Computed values

formula & symmetry & system & experiment & method & computed bandgap [eV] \\
\hline
Pb$_{3}$Cd$_{3}$SeTe$_{5}$ & Cm, monoclinic & - & - & N12 & 0.00 \\
monoclinic ordered SnS$_{0.5}$Se$_{0.5}$Te & C2, monoclinic & C2 chemical order, 100% hetero-pairs & - & B3PW91 & 1.33 \\
BaCaZr$_{2}$O$_{6}$ & P4/mmm, tetragonal & in the BaCaTi$_{2}$O$_{6}$ lattice & - & GW (G0W0 from HSE06) & 5.70 \\
HfWS$_{4}$ & C2/m, monoclinic & - & - & HSE06+D3(BJ) & 0.00 \\
strontium pyrovanadate & Cmcm, orthorhombic & in the Sr$_{2}$Ta$_{2}$O$_{7}$ lattice & unstrained Sr2V2O7 (P-1): band gap 2.97 eV (powder, UV-visible absorption edge) & WC & 1.17 \\
LaNi$_{4}$Al$_{3}$ & R-3m, rhombohedral & - & - & DFT-PBEsol & 0.00 \\
MnCu$_{2}$TeO$_{6}$ & R3, rhombohedral & - & - & DFT-HSE06 & 0.00 \\
Ti$_{2}$CrRuN$_{4}$ & P3m1, trigonal & - & - & rMS-RPBEl & 0.00 \\
Ba$_{2}$CuPd$_{3}$Zn$_{4}$ & C222, orthorhombic & +2% [100] uniaxial strain & - & DFT-r2SCAN & 0.00 \\
Co$_{5}$Al & P-62m, hexagonal & +2% biaxial strain in (0001), no Poisson relaxation & - & MS-PBEl & 0.00 \\
PbCdSn$_{2}$S$_{4}$ & Imma, orthorhombic & - & - & AM05 & 0.00 \\
YIn$_{2}$AlN$_{4}$ & C2/m, monoclinic & - & - & DFT-r2SCAN & 1.47 \\
BaMnOsO$_{6}$ & P312, trigonal & -4.5% biaxial strain in (0001), no Poisson relaxation & - & r2SCAN-L & 0.00 \\
PbZn$_{5}$Se$_{6}$ & P3m1, trigonal & - & - & HSE06@PBE & 1.32 \\
Cr8Al & I4/mmm & - & - & BEEF-vdW & 0.00 \\
Ga$_{2}$Al$_{2}$NP$_{3}$ & P3m1, trigonal & - & - & DFT-HSE06 & 0.92 \\
ZrNb$_{9}$ & P4/mmm, tetragonal & - & - & DFT-r2SCAN & 0.00 \\
MnCu$_{14}$Al & P4/mmm, tetragonal & - & - & DFT-HSE06 & 0.00 \\
VTaS$_{4}$ & P2/c, monoclinic & - & - & DFT-PBEsol & 0.00 \\
WCo12 & Im-3 & - & - & DFT-PBEsol & 0.00 \\
SrCaPtCuAl$_{4}$ & C2, monoclinic & C2-type ordering & - & DFT-r2SCAN & 0.00 \\
GeSi$_{5}$ & Fmm2, orthorhombic & - & - & GW (G0W0 from r2SCAN) & 0.64 \\
beta-Li3PO4 & Pmn21 & -2% uniaxial strain along [100] & unstrained Li3PO4 (γ, Pnma): band gap 8.0 eV (single crystal) & evGW@r2SCAN & 10.24 \\
AlNbF8 & Amm2 & - & - & N12 & 4.10 \\
AgAuZnGeTe$_{4}$ & I-4, tetragonal & - & - & DFT-HSE06 & 0.00 \\
D022 VAl3 & I4/mmm & +2.4% shear strain between [100] and [001] & - & DFT-PBEsol & 0.00 \\
Rb3NbO4 & I-42m & +3% biaxial strain in the (100) plane & - & evGW0@r2SCAN & 5.23 \\
K$_{3}$Na$_{2}$AuO$_{2}$Te & P-4m2, tetragonal & (001)-plane biaxial strain: +1% & - & DFT-HSE06 & 2.65 \\
C$_{5}$H$_{5}$Br$_{2}$N & Pca2$_{1}$, orthorhombic & 3 GPa & - & r2SCAN+D3(BJ) & 2.52 \\
La3Ni2S6 & I4/mmm & +2.4% biaxial strain in the (001) plane, other dimensions held & - & rMS-RPBEl & 0.00 \\
RaCr$_{2}$Bi$_{2}$ & I4/mmm, tetragonal & 2 GPa & - & DFT-HSE06 & 0.00 \\
TiSSe & Cc, monoclinic & - & - & DFT-r2SCAN & 1.43 \\